Computed values

Formula; Symmetry; System; Functional; Remark; Result; measured
KCdCl3; Pm-3m; -; PBEsol+D3; -; incompressibility 42 GPa; -
Mo1 S4 Sn1; Cmmm, no. 65; under 2 GPa; LAK; -; computed bandgap energy 0.00 eV; -
VW2N3; P-6m2; -; rSCAN; -; E_f -0.62 eV atom⁻¹; -
Ba2YCu5S6; C2/m; +0.75% biaxial strain in the (100) plane; GGA-PBE; -; "unit-cell parameter a 13.78 Å; unit-cell parameter b 4.081 Å; length of lattice vector c 10.33 Å; ρ_calc 4.996 g cm⁻³; mean NN distance 2.454 Å; shortest Y nearest-neighbour distance 2.748 Å"; -
CdZn3S3Se; Cm; -; PBE0@PBE; -; computed bandgap energy 3.19 eV; -
O3 Pb1 Sn1; Amm2, no. 38; -; GGA-PBE; -; atomic volume 14.4 Å³/atom; O3 Pb1 Sn1 (Fd-3m): volume 15.39 Å³/atom (diffraction)
HfFe6Ge6-type LuMn6Sn6; -; -; RPBE; -; "density of states within about 0.4 eV of the Fermi energy 0.581 states/eV per atom; spin polarization near EF -17.80 %; maximum spin magnetic moment on a single atom 2.378 μB"; ordered moment 2.14 μB (for Mn, 2 K, neutron diffraction)
Na2 S1; P6_3/mmc, no. 194; -; GGA-PBE; -; reciprocal of the direction-averaged inverse hole effective mass 0.570 m0; -
Ni1 Pd1; R-3m, no. 166; -; DFT-LDA; -; atomic volume 12.4 Å³/atom; -
Cd; R-3m, no. 166; -; vdW-DF-cx; doubtful: it relaxed to a cell whose proportions differ from the given one's by over 8%; atomic volume 21.1 Å³/atom; Cd (P63/mmc): volume 21.59 Å³/atom (diffraction)
BaSrTi2O6; Amm2; -; r²SCAN; -; E_f -3.23 eV atom⁻¹; -
trigonal In2S3; P-3m1, no. 164; ε_biax = +2% in the (0001) plane, all other strains zero; PBE+D3(BJ); -; "mean NN distance 2.604 Å; shortest S nearest-neighbour distance 2.541 Å; longest center-to-vertex distance in the S coordination polyhedron 2.858 Å"; -
Fe1 Ni1 Pd1 Rh1; Pmmm, no. 47; -; PET-OMat-S (machine-learned potential); -; atomic volume 13.2 Å³/atom; -
AlS; -; sheet; SCAN; -; computed bandgap energy 2.44 eV; -
BiSbS2I2; Pmn21; +0.5% uniaxial strain along [100]; DFT-LDA; -; computed bandgap energy 1.44 eV; -
Hg2 S1 Se3 Zn2; Pm, no. 6; -; Stillinger-Weber (force field); -; lowest zone-center optical phonon frequency (negative if imaginary) 55.24 cm^-1; -